Calculated properties

crystal  symmetry  case  theory  remark  result  expt.
LaScS2  R-3m  -  r2SCAN  -  density of states N(E) averaged over approximately E<sub>F</sub> ± 0.2 eV 0.501 states/eV per atom; ⟨v<sub>F</sub>⟩ 5.852 10⁵ m/s; Drude plasma energy ħω_p averaged over directions 5.267 eV; basal-plane Drude plasma energy ħω_p 5.101 eV; ω<sub>p</sub> ∥ c 5.585 eV; direction-averaged ρλ 13.08 10⁻¹⁶ Ω m²  -
SrZnO2  Pnma  -  r2SCAN  -  cell parameter a 5.818 Å; unit cell dimension b 3.337 Å; c lattice constant 11.33 Å; mass density 5.587 g/cm3; mean NN distance 2.110 Å  a = 5.84, b = 3.35, c = 11.37 Å (diffraction, on the paper's own axes)
NbIn<sub>3</sub>  I4/mmm  -  PET-OMat-S (machine-learned potential)  -  wavenumber of the lowest-lying optical phonon at the Brillouin zone centre (negative if imaginary) 71.02 1/cm  -
GaAl<sub>3</sub>N<sub>3</sub>As  Cm  under 8 GPa  r2SCAN  -  cell parameter a 12.08 Å; unit cell dimension b 3.284 Å; c lattice constant 5.690 Å; mass density 4.397 g/cm3; mean NN distance 1.947 Å; minimum first-shell coordination distance d<sub>min</sub> of N 1.872 Å  -
In<sub>2</sub>Al<sub>2</sub>AsBi<sub>3</sub>  P3m1  -  PBEsol  -  formation energy per atom 0.03 eV per atom  -
RhSn2  I4/mcm  -  MACE-MPA-0 (machine-learned potential)  without LO-TO splitting  highest-frequency Γ mode without LO–TO splitting 161 1/cm  -
Ti<sub>6</sub>Nb<sub>4</sub>CoPd  I4/mmm  ε<sub>biax</sub> = +0.5% in the (110) plane  r2SCAN  -  density of states N(E) averaged over approximately E<sub>F</sub> ± 0.4 eV 1.253 states/eV per atom; E(ε) − E(0) 0.215 meV atom⁻¹; average in-plane stress (tensile positive) 0.543 GPa  -
CdTiSeO<sub>6</sub>  P312  -  LAK  -  calculated bandgap energy 2.02 eV  -
Zr5Al  Cmmm  -  HSE06  -  θ<sub>D</sub> from elastic constants 316.3 K  -
PbBrI  R-3m  ε<sub>biax</sub> = -1% in the (0001) plane  LDA  -  E(ε) − E(0) 0.711 meV atom⁻¹; average in-plane stress (tensile positive) -0.323 GPa  -
ordered Ba<sub>1.5</sub>Sr<sub>0.5</sub>CdSb<sub>2</sub>  Cm  -  PBEsol  -  bulk modulus B<sub>0</sub> 33 GPa  -
AgTlS  P3m1  in the unit cell of KTlS  WC  -  calculated bandgap energy 0.17 eV  -